Simulation summary

| crystal | symmetry | case | method | remark | highest optical phonon frequency at Γ [cm-1] | expt. |
|---|---|---|---|---|---|---|
| TaMo4 | I4/m, no. 87 | ε_biax = +2.4% in the (001) plane | EAM (force field) | without LO-TO splitting | 233 | - |
| CaPd3Ge | P4mm, no. 99 | - | HSE06 | without LO-TO splitting | 272 | - |
| Zn4SeTe3 | R3m, no. 160 | - | LDA | without LO-TO splitting | 229 | - |
| ZnHfBi | P4/nmm | - | HSE06 | without LO-TO splitting | 176 | - |
| NaGaSi | P63/mmc, no. 194 | - | PBEsol | without LO-TO splitting | 389 | - |
| Os4Si3Ge | R3, no. 146 | - | HSE06 | without LO-TO splitting | 481 | - |
| NbNiSi | I4/mmm, no. 139 | - | MACE-MPA-0 (machine-learned potential) | without LO-TO splitting | 339 | - |
| Nb5Mo3 | P4/mmm, no. 123 | 1.5 GPa | r2SCAN | without LO-TO splitting | 253 | - |
| SrLaNS | R3m, no. 160 | - | PBEsol | without LO-TO splitting | 377 | - |
| Mg2Sc2MoWO8 | C2/m, no. 12 | 10 GPa | r2SCAN | not the ground state; without LO-TO splitting | 709 | - |
| Heusler ScCo2Sn | - | ε_biax = -1.5% in the (001) plane | PET-OMat-S (machine-learned potential) | without LO-TO splitting | 270 | - |
| Ba2LaNbO6 | C2/m, no. 12 | +1% uniaxial deformation along [010] | r2SCAN | without LO-TO splitting | 761 | - |
| BeHgCdTe3 | Imm2, no. 44 | - | PBEsol | without LO-TO splitting | 426 | - |
| 4H-SnS2 | P63mc, no. 186 | shear strain of +0.75% between the [1-100] and [11-20] directions | rVV10 | without LO-TO splitting | 330 | unstrained SnS2 (P-3m1): highest zone-centre phonon 339 cm⁻¹ (single crystal, room-temperature far-infrared reflectivity) |
| CdMgS2 | Pmn21, no. 31 | -1.2% uniaxial deformation along [001] | PBEsol | without LO-TO splitting | 348 | - |
| B3N2P | I-4m2, no. 119 | ε_biax = -1.5% in the (110) plane | PBEsol | without LO-TO splitting | 1057 | - |
| TiVCo2Bi2 | P-4m2 | on the lattice of TiVCo2Sb2 | r2SCAN | without LO-TO splitting | 283 | - |
| α-MgCl2 | R-3m, no. 166 | shear strain of +1.8% between the [1-100] and [11-20] directions | SevenNet-l3i5+D3(BJ) (machine-learned potential) | without LO-TO splitting | 332 | - |
| Hf2CN4 | P-3m1 | - | PBEsol | without LO-TO splitting | 2086 | - |
| KRb3Ag4Se4 | I4mm | - | MACE-MPA-0 (machine-learned potential) | without LO-TO splitting | 125 | - |
| BaCu2Al | R-3m, no. 166 | - | PBEsol | without LO-TO splitting | 320 | - |
| In2AlGaN3P | Cm, no. 8 | - | r2SCAN | without LO-TO splitting | 602 | - |
| Au2Ga2P2SbAs | P2, no. 3 | - | PBEsol | without LO-TO splitting | 373 | - |
| BaMg2O3 | P-3m1, no. 164 | - | SevenNet-l3i5 (machine-learned potential) | without LO-TO splitting | 509 | - |